First-principles data

| Crystal | Symmetry | expt. | Theory | Result |
|---|---|---|---|---|
| rock-salt mercury(II) selenide | Fm-3m, no. 225 | HgSe (α, F-43m): formation enthalpy = -57.011 kJ/mol (298 K) | LDA | formation energy -0.1 eV/atom |
| W<sub>2</sub>Mo | Cmcm, no. 63 | - | CHGNet 0.3.0 (machine-learned potential) | volume 16 Å³/atom |
| PbCdSnSe<sub>3</sub> | P3m1, no. 156 | - | PBEsol | bulk modulus 60 GPa |
| Na<sub>2</sub>MgTiS<sub>4</sub> | I-42m, no. 121 | - | HSE06 | computed band gap 2.9 eV |
| rutile niobium(IV) oxide | - | NbO2 (I41/a): volume = 11.71 Å³/atom (diffraction) | PBEsol | volume 12 Å³/atom |
| Ba<sub>2</sub>MgB<sub>2</sub>O<sub>6</sub> | R-3m, no. 166 | - | HSE06 | computed band gap 6.6 eV |
| PtSeTe | P3m1, no. 156 | - | r2SCAN+rVV10 | density of states within about 0.2 eV of the Fermi level 0.303 states/eV per atom; mean Fermi velocity 5.085 10⁵ m/s |
| Pd2PtB2 | C2 | - | r2SCAN | volume 12 Å³/atom |